Simulation summary

Calculations on In2ScGaN4 (space group C2/m, no. 12) with r2SCAN+D3(BJ)-ATM yield an atomic volume of 11.5 Å^3/atom. Calculations on Cu3Au-type Pt3Ti with r2SCAN yield an atomic volume of 15.1 Å^3/atom. In the lab, Pt3Ti (Pm-3m) shows a volume of 14.80 Å³/atom (diffraction).